β-indium(II) selenide by MACE-MPA-0+D3(BJ) (machine-learned potential) → volume 30.4 Å³/atom
Ba2ZrPbO6 in P4/mmm, tetragonal, +3% uniaxial deformation along [001] by PET-OMAD-S+D3(BJ) (machine-learned potential) → volume 15.1 Å³/atom
bcc indium metal, b.c.c. input cell by GGA-PBE → volume 27.3 Å³/atom [experiment: In (I4/mmm): volume = 26.14 Å³/atom (diffraction)]
BaZrO2 in R3m, rhombohedral, -3% uniaxial deformation along [0001] by PET-MAD-S 1.6 (machine-learned potential) → volume 19.7 Å³/atom